{"compound": "ZrAg5", "space_group": "F-43m", "method": "EAM (force field)", "compression modulus [GPa]": 107}
{"compound": "Ga3AlN4", "space_group": "Pm", "method": "GFN1-xTB (tight binding)", "compression modulus [GPa]": 97}
{"compound": "iridium", "method": "PET-MAD-S 1.6 (machine-learned potential)", "compression modulus [GPa]": 273, "lab value": "bulk modulus 358 GPa (298 K)"}
{"compound": "InGa3Al2Sb6", "space_group": "No. 8", "method": "PET-MAD-S 1.6 (machine-learned potential)", "compression modulus [GPa]": 48}
{"compound": "KBa4Sb3O", "space_group": "No. 140", "method": "DFT (PBE)", "compression modulus [GPa]": 25}
{"compound": "BiPO5", "space_group": "Cc", "method": "MACE-MPA-0 (machine-learned potential)", "compression modulus [GPa]": 36}
{"compound": "beta-cobalt", "method": "DFT (PBEsol)", "compression modulus [GPa]": 237, "lab value": "bulk modulus 182 GPa (300 K)"}
{"compound": "TlInNP", "space_group": "No. 160", "method": "PET-MAD-S 1.6 (machine-learned potential)", "compression modulus [GPa]": 81}
{"compound": "sodium lanthanum titanate", "space_group": "No. 225", "system": "at 12 GPa", "method": "r2SCAN meta-GGA", "compression modulus [GPa]": 250}
{"compound": "YGaO3", "space_group": "No. 185", "system": "on the lattice of ScGaO3", "method": "DFT (PBEsol)", "compression modulus [GPa]": 266}
{"compound": "BaCaZr2O6", "space_group": "No. 25", "method": "rigid-ion Morse (force field)", "compression modulus [GPa]": 170}
{"compound": "MoTaC2", "space_group": "No. 164", "method": "MACE-MPA-0 (machine-learned potential)", "compression modulus [GPa]": 406}